Experimentally, Cr2AlC (P63/mmc) has a bulk modulus of 165 GPa (powder, synchrotron X-ray diffraction in diamond-anvil cell).
Task: estimate the revPBE+D3 result for MAX-phase chromium aluminium carbide.
Answer: B_0 195 GPa

In experiments on Cu2CdSnSe4 (I-42m), the band gap is 0.89 eV.
Q: What does hybrid DFT (HSE06) give for stannite copper cadmium tin selenide?
A: The theoretical energy gap is 0.69 eV.

Task: estimate the HSEsol result for AgTe [Pnma].
Answer: formation energy per atom -0.11 eV/atom

In experiments on KGaSnSe4 (γ, cubic, Pa-3), the band gap is 2.1 eV.
Task: estimate the hybrid DFT (HSE06) result for KGaSnSe4 [I222, No. 23].
Answer: theoretical energy gap 2.84 eV

In experiments on B2S3 (P21/c), the volume is 20.04 Å³/atom (diffraction).
Task: estimate the rev-vdW-DF2 result for monoclinic boron trisulfide [P2_1/c, No. 14].
Answer: V/N 19.5 Å^3/atom

Task: estimate the RPBE result for tetragonal barium molybdate(VI) (remark: the highest of several in any direction).
Answer: Γ-point LO phonon wavenumber 867 1/cm

Task: estimate the r2SCAN+rVV10 result for Ba2V4Te3O18 [C2/c, No. 15].
Answer: theoretical energy gap 3.16 eV

In experiments on Co2Si (Pnma), a = 4.906, b = 3.729, c = 7.09 Å (powder, Guinier X-ray diffraction, on the paper's own axes).
Q: What does rev-vdW-DF2 give for Co2Si [Pnma]?
A: The a-axis lattice constant is 4.856 angstrom, the lattice parameter b is 3.694 angstrom and the c lattice constant is 7.015 angstrom.